Calculated properties

1. tetragonal XeF$_4$ (xenon tetrafluoride) (I4/m, no. 87): mTASK calculated band gap 5.1 eV
2. Zr5TaSi4 (P4/m), +2.4% biaxial strain in the (001) plane, other dimensions held: DFT (r2SCAN) calculated band gap 0.0 eV
3. orthorhombic MgCd$_3$S$_2$Te$_2$ (Pmm2, no. 25): DFT (r2SCAN) calculated band gap 1.3 eV
4. Tl2VSCl5 (I4mm): PBEsol+DMFT calculated band gap 0.8 eV
5. rhombohedral MgGeH$_6$ (R$\bar{3}$, no. 148): WC (remark: doubtful: the gap is so narrow that the bands may be crossed or inverted) calculated band gap 0.1 eV
6. α-manganese sulfate, biaxial ε$_∥$ = -1.2%, (001) plane: HSEsol calculated band gap 4.8 eV
7. trigonal MoTa$_2$Se$_4$Te$_2$ (P3m1, no. 156), +4.5% (0001) biaxial strain, out-of-plane dimension fixed: HSE12s+SOC calculated band gap 0.0 eV
8. tetragonal Al$_2$In$_4$Sb$_3$As$_3$ (P$\bar{4}$m2, no. 115): hybrid DFT (HSE06) calculated band gap 0.5 eV
9. beta-lithium phosphate (Pmn2$_1$, no. 31), uniaxially strained by -1% along [100]: TPSSh calculated band gap 7.3 eV; vs expt.: unstrained Li3PO4 (Pnma): optical gap 8.16 eV (single crystal, 293 K, optical absorption edge at K = 100 cm-1)
10. cubic Co$_2$Mg (Fd$\bar{3}$m, no. 227): WC calculated band gap 0.0 eV
11. tetragonal Ag$_2$SrTe$_2$ (I4/mmm, no. 139): HISS calculated band gap 1.6 eV
12. rhombohedral Ga$_5$Ni$_2$RhRu$_2$ (R$\bar{3}$m, no. 166), uniaxially strained by +0.5% along [0001]: DFT-PBEsol calculated band gap 0.0 eV
13. tetragonal Co$_3$Ag$_2$ (I4/mmm, no. 139): PBEsol+DMFT calculated band gap 0.0 eV
14. Pb2MgSbAs (Cmc21): mBEEF calculated band gap 0.3 eV
15. orthorhombic VCu$_3$Se$_2$Te$_2$ (Cmm2, no. 35), Cmm2 site ordering: DFT (LDA) calculated band gap 0.5 eV
16. rhombohedral ordered In$_{0.25}$Ga$_{0.75}$Ni (R$\bar{3}$m, no. 166), uniaxially strained by +3% along [11$\bar{2}$0]: DFT (r2SCAN) calculated band gap 0.0 eV